First-principles data

Cd1 S1 Se1 Sn1 in P2/m, -1.6% equibiaxial strain in (001) by DFT-PBEsol → volume per atom 22.8 Å³ per atom
C8H9FN2O3 in P-1 by r²SCAN+D4 (remark: doubtful) → electron effective mass m* 4.08 m_e
F3 I1 in P-1 by HSE06+BSE → exciton binding energy (lowest direct state) 2.013 eV
ordered SnS0.25Se0.75 in C2/m by MACE-MPA-0 (machine-learned potential) → ΔE_f -0.43 eV per atom
Al2 Nb1 O8 Ta1 in Cm, -2% equibiaxial strain in (100) by revTPSS → hole effective mass m_h* harmonically averaged over directions 2.992 m_e
Ba1 La1 O6 Sr1 Ta1 in Cm by DFT (r2SCAN) → electron effective mass m* 0.90 m_e
B1 Mo1 Nb1 in Cmcm by PET-OMat-S (machine-learned potential) (remark: without LO-TO splitting) → top zone-centre optical mode 594 cm^-1
Al2 Ni1 Pt1 in I-4m2 by SevenNet-0 (machine-learned potential) → ΔE_f -0.78 eV per atom
B1 InSe, at 1.5 GPa by DFT (r2SCAN) → volume per atom 24.6 Å³ per atom
Al4 Ga2 P3 Sb3 in Pmm2 by DFT (r2SCAN) (remark: doubtful) → electron effective mass m* 0.19 m_e
CuBeSe2 in I-42d, +0.5% uniaxial strain along [110] by DFT-PBEsol → volume per atom 18.3 Å³ per atom
Cd1 Pb3 Te4 in P-43m by SevenNet-l3i5 (machine-learned potential) → ΔE_f -0.28 eV per atom
Ba2PbS3 in P-3m1, P-3m1 order with 17% unlike pairs by hybrid DFT (HSE06) → calculated VBM–CBM gap 1.97 eV
Bi2 Cd1 O4 in C2/m by r²SCAN+rVV10 → volume per atom 15.4 Å³ per atom [measured: Bi2 Cd1 O4 (I41/amd): volume 17.49 Å³/atom (293 K, diffraction)]
Au1 Ba6 In1 in I4/mmm by DFT (r2SCAN) → volume per atom 50.5 Å³ per atom
As2 B5 In3 P6 in R3m by DFT-PBEsol → volume per atom 15.9 Å³ per atom
alpha-quartz GeO2 in P3121, -3% uniaxial strain along [0001] by DD-r²SCANH → calculated lowest direct bandgap 7.562 eV [measured: unstrained GeO2 (hexagonal, quartz type, P3121): band gap 6.6 eV]
As2 Ba1 Zn2 in P-3m1, +2% biaxial strain in (0001), no Poisson relaxation by DFT-PBEsol → optical reflectance for 589 nm light 41.24 %, refractive index at a wavelength of 589 nm 3.774, extinction coefficient k at 589 nm 1.703, refractive index at a wavelength of 193 nm 0.950, extinction coefficient k at 193 nm 2.146
Al2 Cu1 in I4_1/amd by r²SCAN-L → D(E) averaged from about 0.2 eV below to about 0.2 eV above E_F 0.333 states/eV per atom, relative energy E_rel (reference: I4/mcm structure) 35.98 meV/atom
Zr3AlN in Cmcm, -0.8% biaxial strain in the (010) plane by HSEsol → D(E) averaged from about 0.2 eV below to about 0.2 eV above E_F 0.401 states/eV per atom
Al2 Co1 Ru2 in I4/mmm by PBEsol+DMFT → largest local d moment surviving at long times in the paramagnet 1.573 Bohr magnetons, instantaneous d-shell moment (maximum over sites) 1.923 Bohr magnetons, QP mass enhancement 2.928
Cl3 Ni1 in R-3c by hybrid DFT (HSE06) → calculated VBM–CBM gap 0.00 eV
Al3 S1 Se2 in C2/m, Immm ordering by hybrid DFT (HSE06) → calculated VBM–CBM gap 0.00 eV
Al1 Cu3 In2 Y3 in Ama2 by DFT-PBEsol → calculated VBM–CBM gap 0.00 eV
Ag1 Cr4 Te8 Zn1 in F-43m by DFT-PBEsol → min. optical phonon freq. at Γ (imag. as negative) 62.73 cm^-1
Bi2 Fe1 Nb6 in P-62m, -4.5% biaxial strain in (11-20), no Poisson relaxation by DFT (LDA) → D(E) averaged from about 0.2 eV below to about 0.2 eV above E_F 0.702 states/eV per atom
SnSe in P21/m, -2% uniaxial strain along [100] by rVV10 → calculated VBM–CBM gap 0.40 eV [measured: unstrained SnSe (orthorhombic GeS type, Pnma): band gap 0.9 eV]
Cu1 Ir2 Zr3 in Cmmm, ε_[001] = -4.5%, uniaxial by PET-OMAD-S (machine-learned potential) → volume per atom 17.2 Å³ per atom
Fe1 Ir1 Zn4 in C2/m by DFT-PBEsol → average distance from the Fe site to its 14 nearest neighbors 2.716 Å
Ag1 Hg2 S2 Sc1 Se2 in P1 by DFT (r2SCAN) → volumetric mass density 6.035 g cm⁻³, mean nearest-neighbor separation 2.527 Å, lattice constant a 7.294 Å, lattice parameter b 7.306 Å, c 8.496 Å, average distance from the Sc site to its 4 nearest neighbors 2.523 Å
Lu3RuGa2Zn3 in P-62m, on the lattice of Sc3RuGa2Zn3 by PET-OMat-S (machine-learned potential) → K_0 111 GPa
Nb1 O12 P6 in R-3 by r²SCAN+D3(BJ) → D(E) averaged from about 0.4 eV below to about 0.4 eV above E_F 0.275 states/eV per atom